Computed values

β-silicon carbide, -1.5% [110] uniaxial strain; Vashishta (force field); volume per atom: 10.3 Å³/atom; vs experiment: unstrained SiC (F-43m): volume 10.35 Å³/atom (diffraction)